Computed values

PtPdIn (C2/m) | HSE06 | calculated band gap 0.00 eV
Ti3Co2Cu (P-3m1), (11-20) surface, 8.4 Å film | PBEsol | calculated band gap 0.00 eV
BaSrBi2Cu2S6 (Amm2) | MS2 | calculated band gap 1.70 eV
lutetium sesquitelluride (R-3) | HSE06 | calculated band gap 1.65 eV
calcium carbonate (P-1), (001) facet, slab thickness = 18.7 Å | HISS | calculated band gap 7.10 eV
dilead trioxide (R-3), (11-20) facet, slab thickness = 8.6 Å | HSE06 | calculated band gap 2.03 eV
Ba2ZnIn, (110) film, about 14 Å thick, with Y for the outermost Ba | HSE06 | calculated band gap 0.00 eV
MgZrZn2, (110)-oriented film, thickness ~9 Å, In replacing the outermost Mg atoms | HISS | calculated band gap 0.00 eV
Sn2TiS4Se2 (C2/m) | HSE06+D3(BJ) | calculated band gap 0.67 eV
SrMgH4 (Cmc21), (010) facet, slab thickness = 13.3 Å | sX-LDA | calculated band gap 3.28 eV
body-centered cubic elemental tantalum, (001) facet, slab thickness = 11.5 Å | HSE06 | calculated band gap 0.00 eV; vs experiment: bulk Ta (Im-3m): band gap = 0 eV (a metal, no gap)
LiY (Cmmm) | HSE06 | calculated band gap 0.00 eV
germanium disulphide (Fdd2), (010) facet, slab thickness = 9.4 Å | HSE06 | calculated band gap 2.61 eV; vs experiment: bulk GeS2 (amorphous): optical gap = 3.07 eV (298 K, Tauc gap)
SrPt3Si2 (P63/mmc), (10-10) facet, slab thickness = 3.6 Å | HSE06 | calculated band gap 0.00 eV
PbSnBeSe3 (P21/m) | LDA | calculated band gap 0.15 eV
In6GaAsP2Sb4 (Cm) | HSE06 | calculated band gap 0.26 eV